First-principles data

GaP [P42/mnm] by PBEsol (remark: without LO-TO splitting) -> maximum zone-center phonon frequency (no LO-TO splitting) 394 1/cm [lab value: GaP (zinc blende, F-43m): highest zone-centre phonon 367 cm⁻¹ (Raman spectroscopy)]
orthorhombic PdPtTa2 [Amm2, #38] by HISS -> near-Fermi-level density of states (DOS, window half-width ≈ 0.2 eV) 0.521 states/eV per atom, mean Fermi speed 3.979 10⁵ m/s
orthorhombic Zn3CaS4 [Amm2, #38] by r2SCAN+D3(BJ) (remark: doubtful) -> m_h* (harmonic average over directions) 0.623 m_e
cubic SnCo4Zr [F-43m, #216] by r2SCAN -> near-Fermi-level density of states (DOS, window half-width ≈ 0.2 eV) 0.921 states/eV per atom, spin polarization near the Fermi level -95.34 %, maximum spin magnetic moment on a single atom 1.731 μB
tetragonal AuCuBa2O4 [P4/mmm, #123] by PBEsol (remark: without LO-TO splitting) -> maximum zone-center phonon frequency (no LO-TO splitting) 589 1/cm
SrPtCu [P-6m2] by mBEEF -> cell volume per atom 22.5 Å^3/atom
monoclinic Sr2Ba3N2S2 [Cm, #8] by AM05 -> computed VBM–CBM gap 0.72 eV
orthorhombic Sn3Si2Ge [Imm2, #44] by r2SCAN -> enthalpy of formation 0.09 eV per atom